W2MoS5Se (space group Cm)
functional: rVV10
remark: without LO-TO splitting
top optical phonon: 415 cm⁻¹

Ba2PdCu (space group R3m)
functional: DFT-PBEsol
remark: without LO-TO splitting
top optical phonon: 170 cm⁻¹

ZrSn3S7Se (space group P3m1), [11-20], [1-100] shear strain component = +3.38%
functional: rVV10
remark: without LO-TO splitting
top optical phonon: 328 cm⁻¹

hcp Ni, [1-100], [11-20] shear strain component = +4.5%
functional: CHGNet 0.3.0 (machine-learned potential)
remark: without LO-TO splitting
top optical phonon: 276 cm⁻¹

HfOs4Pt (space group F-43m)
functional: DFT-HSE06
remark: without LO-TO splitting
top optical phonon: 242 cm⁻¹

Be4SeTe3 (space group P-4m2), at 2 GPa
functional: GFN1-xTB (tight binding)
remark: without LO-TO splitting
top optical phonon: 684 cm⁻¹

TaNbPt2Pd8 (space group C2/m), +1.5% uniaxial strain along [100]
functional: DFT-r2SCAN
remark: without LO-TO splitting
top optical phonon: 211 cm⁻¹

MgCd2ZnS4 (space group R3m)
functional: MACE-MPA-0 (machine-learned potential)
remark: without LO-TO splitting
top optical phonon: 354 cm⁻¹

2H-Si
functional: DFT-r2SCAN
remark: without LO-TO splitting
top optical phonon: 514 cm⁻¹
expt.: highest zone-centre phonon 516 cm⁻¹ (4-layer polytype, powder, Raman at room temperature)

CuZnGe (space group F-43m), constrained to the AuZnGe lattice
functional: DFT-r2SCAN
remark: without LO-TO splitting
top optical phonon: 135 cm⁻¹

InGa4P2As3 (space group R3m)
functional: GFN1-xTB (tight binding)
remark: without LO-TO splitting
top optical phonon: 358 cm⁻¹

MgYIr2Ga2 (space group P-3m1), +2% (0001) biaxial strain
functional: MACE-MPA-0 (machine-learned potential)
remark: without LO-TO splitting
top optical phonon: 270 cm⁻¹